Simulation summary

Ta$_2$Mo$_3$ (I4/mmm, tetragonal) was studied in EAM (force field), where its single-crystal elastic constant C44 equals 101.3 GPa, its ν$_H$ equals 0.318, its aggregate compressional wave velocity V$_P$ equals 5.206 km s⁻¹, its transverse elastic wave velocity in the polycrystal equals 2.692 km s⁻¹ and its θ$_D$^el equals 352.7 K.

Within hybrid DFT (HSE06), MgZn$_2$O$_3$ (I$\bar{4}$m2, tetragonal) is found to have a theoretical E$_g$ of 3.17 eV. As measured, MgZn2O3 (alloy, P63mc) has a band gap of 3.99 eV (film, optical transmission).

K$_2$VBr$_3$F (Immm, orthorhombic) was studied in DFT (r2SCAN) (remark: not the ground state), where its softest optical mode frequency at q = 0 (negative if unstable) equals 49.29 cm^-1.

Within DFT-PBEsol, Hf$_3$NbAl$_2$ (C2/m, monoclinic) is found to have a theoretical E$_g$ of 0.00 eV.

rock-salt LaO (under biaxial strain of +1.5% in the (001) plane) was studied in rVV10, where its atomic volume equals 18.0 Å^3/atom.

Pd3Rh (Pm-3m) was studied in DFT-PBEsol, where its atomic volume equals 14.3 Å^3/atom.

Within DFT-PBEsol, Co$_2$PdAl$_3$ (P4/mmm, tetragonal) is found to have a single-crystal elastic constant C33 of 236.2 GPa, a single-crystal elastic constant C44 of 118.8 GPa, a ν$_H$ of 0.278, an aggregate compressional wave velocity V$_P$ of 6.727 km s⁻¹, a transverse elastic wave velocity in the polycrystal of 3.730 km s⁻¹ and a θ$_D$^el of 537.1 K.

Within PET-OMAD-S (machine-learned potential), In$_2$Ga$_5$Sb$_7$ (R3m, rhombohedral) is found to have a B$_0$ of 45 GPa.

Within DFT-PBEsol, Zr6ScGa2N3 (C2/m) is found to have a heat of formation of -1.11 eV/atom.

Within PBEsol+D3, BaSi$_2$ (P4$_3$32, cubic) (uniaxial [001] strain of +1.5%) is found to have an atomic volume of 24.5 Å^3/atom. Experiment gives unstrained BaSi2 (P-3m1) a volume of 25.20 Å³/atom (diffraction).

Within hybrid DFT (HSE06), wakefieldite (YVO$_4$) is found to have a theoretical E$_g$ of 4.59 eV. Experimentally, it has a band gap of 3.8 eV.

Ba$_2$RuZnO$_6$ (Fm$\bar{3}$m, cubic) was studied in DFT (r2SCAN) (remark: not the ground state), where its atomic volume equals 13.1 Å^3/atom.

Within DFT (r2SCAN), NiAs-type MgS is found to have a density ρ of 2.646 g cm⁻³, an average nearest-neighbor distance ⟨d$_{NN}$⟩ of 2.606 Å, an a of 3.645 Å, a c-axis length of 6.147 Å and a mean distance d$_{avg}$ of the 6 nearest atoms from the S site of 2.606 Å. When MgS (cubic, Fm-3m) is measured, the density is 2.68 g/cm³ (theoretical density).

Within DFT-PBEsol, Mg$_4$Hg$_2$Te$_5$S (P1, triclinic) is found to have a heat of formation of -0.63 eV/atom.

FeS (P63/mmc) was studied in BLYP (remark: without LO-TO splitting), where its top zone-centre optical mode equals 328 cm^-1.

Ca5TeSe4 (Immm) was studied in DFT (r2SCAN), where its a equals 4.253 Å, its cell length b equals 6.044 Å, its c-axis length equals 21.32 Å, its density ρ equals 3.902 g cm⁻³, its average nearest-neighbor distance ⟨d$_{NN}$⟩ equals 2.970 Å and its shortest Te nearest-neighbour distance equals 3.022 Å.

chalcopyrite ZnGeP$_2$ was studied in MACE-MPA-0 (machine-learned potential), where its atomic volume equals 20.6 Å^3/atom. Experimentally, ZnGeP2 (I-42d) has a volume of 20.05 Å³/atom (diffraction).

Within DFT-PBEsol, AgCu$_5$ (P4/mmm, tetragonal) (under an applied pressure of 20 GPa) is found to have an atomic volume of 11.1 Å^3/atom.

InAl$_3$N$_3$As (R3m, rhombohedral) (under biaxial strain of -0.75% in the (0001) plane) was studied in DFT (r2SCAN) (remark: doubtful: the k-mesh, or the interpolation on it, may be too coarse; without LO-TO splitting), where its top zone-centre optical mode equals 750 cm^-1.

Within DFT (LDA), Cs$_2$Na$_2$TiTe$_4$ (C222, orthorhombic) is found to have a heat of formation of -0.92 eV/atom.

Sr$_2$RhAg (P4/mmm, tetragonal) was studied in DFT-PBEsol, where its ρλ along the c-axis equals 27.84 10⁻¹⁶ Ω m².

Within rev-vdW-DF2, SnZn$_4$Te$_2$Se$_3$ (Cm, monoclinic) is found to have a heat of formation of -0.47 eV/atom.

In$_2$AlP$_2$Sb (P3m1, trigonal) was studied in vdW-DF-cx, where its density of electronic states g(E) within roughly 0.2 eV on either side of the Fermi level equals 0.049 states/eV per atom.

Within hybrid DFT (HSE06), Sc3Sb2 (R-3m) (on the lattice of Sc3Bi2) (remark: without LO-TO splitting) is found to have a top zone-centre optical mode of 274 cm^-1.